DFT results

Task: estimate the LAK result for Zn5S4Se [R3m].
Answer: hole conductivity effective mass (directional harmonic mean) 0.477 m₀

Task: estimate the DFT-r2SCAN result for h-boron nitride (under biaxial strain of -1% in the (0001) plane) (remark: doubtful).
Answer: hole conductivity effective mass (directional harmonic mean) 1.221 m₀

Task: estimate the DFT-PBE result for Zn4S2SeTe [P3m1, trigonal] (remark: doubtful: the gap is so narrow that the bands may be inverted).
Answer: hole conductivity effective mass (directional harmonic mean) 0.235 m₀

Task: estimate the DFT (LDA) result for Y2In5N7 [R-3m] (remark: doubtful).
Answer: hole conductivity effective mass (directional harmonic mean) 0.416 m₀

Task: estimate the r²SCAN+SOC result for YInF6 [P4/mmm, tetragonal] (under biaxial strain of -0.75% in the (110) plane) (remark: doubtful).
Answer: hole conductivity effective mass (directional harmonic mean) 3.537 m₀

Task: estimate the DFT-r2SCAN result for Pb2HfTiO6 [I4mm, tetragonal] (pressurized to 2.5 GPa).
Answer: hole conductivity effective mass (directional harmonic mean) 0.523 m₀

Q: What does AM05 give for YInAlN3 [P3m1, trigonal]?
A: The hole conductivity effective mass (directional harmonic mean) is 0.681 m₀.

Q: What does rev-vdW-DF2 give for SnGe3S2Se2 [Pm] (+2.4% uniaxial strain along [010])?
A: The hole conductivity effective mass (directional harmonic mean) is 0.530 m₀, the energy relative to the unstrained structure is 2.135 meV/atom and the uniaxial stress (+ tensile, − compressive) is 1.231 GPa.

Q: What does DFT (LDA) give for LiLaSb2O7 [I-4m2] (-3% biaxial strain in the (001) plane) (remark: doubtful)?
A: The hole conductivity effective mass (directional harmonic mean) is 1.271 m₀.

Q: What does DFT-PBEsol give for HfZr2GeO8 [P-4m2, tetragonal]?
A: The hole conductivity effective mass (directional harmonic mean) is 1.314 m₀.

Task: estimate the DFT-r2SCAN result for β-quartz silica ((11-20) biaxial strain, ε_∥ = +2%, ε_⊥ = 0) (remark: doubtful).
Answer: hole conductivity effective mass (directional harmonic mean) 2.767 m₀ and energy relative to the unstrained structure 10.51 meV/atom

Task: estimate the r²SCAN+D3(BJ) result for Bi2Se2ICl [Pmn21].
Answer: hole conductivity effective mass (directional harmonic mean) 0.816 m₀

Task: estimate the DFT (LDA) result for SrAl2HfO6 [P4/mmm].
Answer: hole conductivity effective mass (directional harmonic mean) 1.701 m₀

Q: What does DFT-r2SCAN give for Y2CdS4 thiospinel (under biaxial strain of +1.5% in the (001) plane)?
A: The hole conductivity effective mass (directional harmonic mean) is 0.615 m₀, the energy relative to the unstrained structure is 2.662 meV/atom and the average in-plane stress (tensile positive) is 1.116 GPa.

Q: What does DFT-PBEsol give for hafnium silicate [Imm2, orthorhombic] (lattice fixed to that of GeSiO4) (remark: doubtful)?
A: The hole conductivity effective mass (directional harmonic mean) is 1.797 m₀.

Q: What does rSCAN give for In2Ga2P3As [R3m, rhombohedral] (+1.5% [0001] uniaxial strain)?
A: The hole conductivity effective mass (directional harmonic mean) is 0.165 m₀.

Task: estimate the DFT-PBE result for orthorhombic MgGeN2 [Pna21] (-0.75% biaxial strain in the (001) plane).
Answer: hole conductivity effective mass (directional harmonic mean) 0.598 m₀, energy relative to the unstrained structure 1.489 meV/atom and average in-plane stress (tensile positive) -2.505 GPa

Task: estimate the DFT-PBE result for Pb2TiSnO6 [P4/mmm, tetragonal] (remark: doubtful).
Answer: hole conductivity effective mass (directional harmonic mean) 1.422 m₀

Q: What does DFT-PBE give for SrPbZrTiO6 [Pmm2]?
A: The hole conductivity effective mass (directional harmonic mean) is 0.540 m₀.

Task: estimate the rev-vdW-DF2 result for orthorhombic germanium monosulfide (under biaxial strain of +3% in the (100) plane).
Answer: hole conductivity effective mass (directional harmonic mean) 0.550 m₀, energy relative to the unstrained structure 10.27 meV/atom and average in-plane stress (tensile positive) 2.536 GPa
When unstrained GeS (orthorhombic layered, Pnma) is measured, the hole mass is 2.44 m_e (along c, 77 K, ARPES).

Q: What does DFT-PBE give for lutetium niobate [P2_1, monoclinic] (remark: doubtful)?
A: The hole conductivity effective mass (directional harmonic mean) is 1.910 m₀.

Q: What does WC give for Mg3ZnSe4 [P3m1, trigonal]?
A: The hole conductivity effective mass (directional harmonic mean) is 0.447 m₀.

Q: What does mBJ give for CaYGaO4 [I4mm]?
A: The hole conductivity effective mass (directional harmonic mean) is 1.711 m₀.

Q: What does DFT-PBE give for sodium hydroxide [Pbcm, orthorhombic] ((010) biaxial strain, ε_∥ = +1.5%, ε_⊥ = 0) (remark: doubtful)?
A: The hole conductivity effective mass (directional harmonic mean) is 1.401 m₀.